Simulation summary

GaAl3N4 (P3m1); SevenNet-l3i5+D3(BJ) (machine-learned potential); cell volume per atom 10.7 Å³/atom
Zn2Ti (P6_3/mmc), -1.5% axial strain along [11-20] at fixed cross-section; DFT-PBE; mean distance to the closest neighbouring atom 2.610 Å; smallest first-neighbour distance of zinc 2.427 Å; longest Zn bond length in the first coordination shell 2.947 Å
cubic Hf3N4; DFT-PBEsol; calculated band gap Eg 1.05 eV; vs lab value: band gap 2.05 eV (soft X-ray absorption and emission spectroscopy)
BiHfSrLiO6 (F-43m); DFT-PBEsol; cell volume per atom 13.8 Å³/atom
Ti2MgP2Cl2 (Cm); DFT-PBEsol; E_form -1.00 eV per atom
Ba2SrZr3O9 (Pmm2); DFT (r2SCAN); cell volume per atom 14.7 Å³/atom
ZnCdO2 (P3m1), +1.5% biaxial (10-10) strain at constant perpendicular cell length; revPBE+D3; strain energy Es 4.705 meV/atom; mean in-plane stress (negative in compression) 3.331 GPa
Ti4GeC3 (P-43m); WC (remark: doubtful: it includes the strain energy of another functional's geometry); E_form 0.02 eV per atom